compound & symmetry & system & theory & remark & result & measured \\
\hline
W₅V₄Ta & No. 123 & - & r2SCAN & - & bulk modulus K 257 GPa & - \\
Sn₃TiS₄Se₄ & No. 6 & - & rev-vdW-DF2 & - & average DOS within approximately ±0.4 eV of the Fermi level 0.261 states/eV per atom & - \\
ordered Ga₀.₃₇₅Al₀.₆₂₅As₀.₃₇₅Sb₀.₆₂₅ & No. 160 & - & r2SCAN+D3(BJ)+SOC & - & calculated E_gap 0.00 eV & - \\
stannite HgCu₂GeS₄ & No. 121 & uniaxially strained by +2% along [100] & HSE06 & - & average volume per atom 20.3 Å³ per atom & unstrained HgCu2GeS4 (I-42m): volume = 19.84 Å³/atom (diffraction) \\
ZnO & No. 156 & uniaxially strained by +1.2% along [112̄0] & DD-RSH-CAM & - & calculated E_gap 3.22 eV & unstrained ZnO (P63mc): band gap = 3.34 eV \\
Bi₂O₂Se & No. 139 & - & N12 & - & average volume per atom 18.3 Å³ per atom & volume = 18.49 Å³/atom (diffraction) \\
Fe5RhPt2 & I4/mmm & - & PBEsol+DMFT & - & largest screened d-shell local moment in the paramagnetic phase 2.166 μ_B; maximum equal-time d-shell moment 2.571 μ_B & - \\
Pb₃Si₁₃ & No. 160 & 6 GPa & r2SCAN+rVV10 & - & average DOS within approximately ±0.4 eV of the Fermi level 0.137 states/eV per atom & - \\
ordered BeHg₀.₅Zn₀.₅S₂ & No. 8 & - & MACE-MPA-0 (machine-learned potential) & - & average volume per atom 18.7 Å³ per atom & - \\
GeSSe & Pm & - & HSEsol & - & calculated E_gap 0.37 eV & - \\
C₂₀H₁₃Br₂Sb & No. 2 & - & CAM-B3LYP & - & calculated Eg (direct) 6.560 eV & - \\
InCu₄Ca & No. 216 & (110) in-plane biaxial strain of +3%, no out-of-plane cell relaxation & r2SCAN & - & average DOS within approximately ±0.2 eV of the Fermi level 0.446 states/eV per atom; elastic strain energy 16.64 meV/atom; average in-plane stress (tensile positive) 5.513 GPa & - \\
TaWIrCo5 & Amm2 & - & r2SCAN & - & average DOS within approximately ±0.2 eV of the Fermi level 0.814 states/eV per atom; Hill-averaged shear modulus GH 151.4 GPa; polycrystalline Young's modulus (Hill) 389.2 GPa; νH 0.285; vL (polycrystal) 5.862 km s⁻¹; vt (polycrystal) 3.213 km s⁻¹ & - \\
SeO3 & P-421c & at 4 GPa & r2SCAN+D3(BJ) & - & volumetric strain -13.19 % & - \\
HfO2 & Pmn21 & - & LDA & doubtful & hole eff. mass (directional harmonic avg.) 3.290 mₑ & - \\
CoCrH6 & R-3 & - & HSE06 & - & maximum local spin moment 3.105 μ_B; median ħω of optical transitions 3.845 eV & - \\
TlHg₂CsTe₄ & No. 23 & - & r2SCAN & - & average volume per atom 42.4 Å³ per atom & - \\
BiSnCo & No. 166 & - & rVV10 & without LO-TO splitting & ω_max(Γ) 179 1/cm & - \\
tetragonal scheelite VBiO₄ & - & - & PBEsol & - & average volume per atom 12.6 Å³ per atom & VBiO4 (Pbcn): volume = 13.51 Å³/atom (diffraction) \\
In₂ZnCa₂ & No. 12 & - & SevenNet-l3i5 (machine-learned potential) & - & frequency of the lowest Γ-point optical mode (negative values denote imaginary frequencies) 45.52 1/cm & - \\
GaCoRuTa & No. 215 & - & SOGGA & - & average DOS within approximately ±0.4 eV of the Fermi level 0.525 states/eV per atom; electron spin polarization in an energy window around EF 12.57 %; maximum local spin moment 0.654 μ_B & - \\
AlScBr₆ & No. 225 & - & PBEsol & - & bulk modulus K 39 GPa & - \\
Cd2AsCl & R3m & - & r2SCAN & - & formation energy per atom -0.51 eV atom⁻¹ & - \\
MoP₂ & No. 205 & - & MACE-MPA-0 (machine-learned potential) & - & formation energy per atom 0.07 eV atom⁻¹ & - \\